DFT results

Formula & Symmetry & Case & measured & Theory & Result \\
\hline
hexagonal boron arsenide & P6_3/mmc & freestanding sheet, 4 layers thick & - & HSE06 hybrid DFT & ionization potential 5.25 eV \\
rhombohedral ZnCdSe2 & R3m & (11-20) facet, film thickness 8.3 Å & bulk ZnCdSe2 (alloy, F-43m): band gap = 2.1 eV (experimental value quoted from Adachi's 2009 compilation) & DFT (PBEsol) & calculated bandgap energy 1.57 eV \\
orthorhombic GaAl2Sb2As & Imm2 & (100) facet, film thickness 8.6 Å & - & PET-MAD-S 1.6 (machine-learned potential) & γ_surf 0.64 J/m² \\
crocoite (lead chromate) & - & - & b = 7.438 Å (single crystal, single-crystal X-ray diffraction, on the paper's own axes), density = 6.12 g/cm³ (crocoite, artificial) & DFT (PBEsol) & a-axis lattice constant 6.750 Å; unit-cell parameter b 7.407 Å; lattice constant c 8.669 Å; density 6.195 g/cm^3; nearest-neighbor distance averaged over all atoms 1.792 Å; lattice angle β of the conventional cell 126.9 degrees \\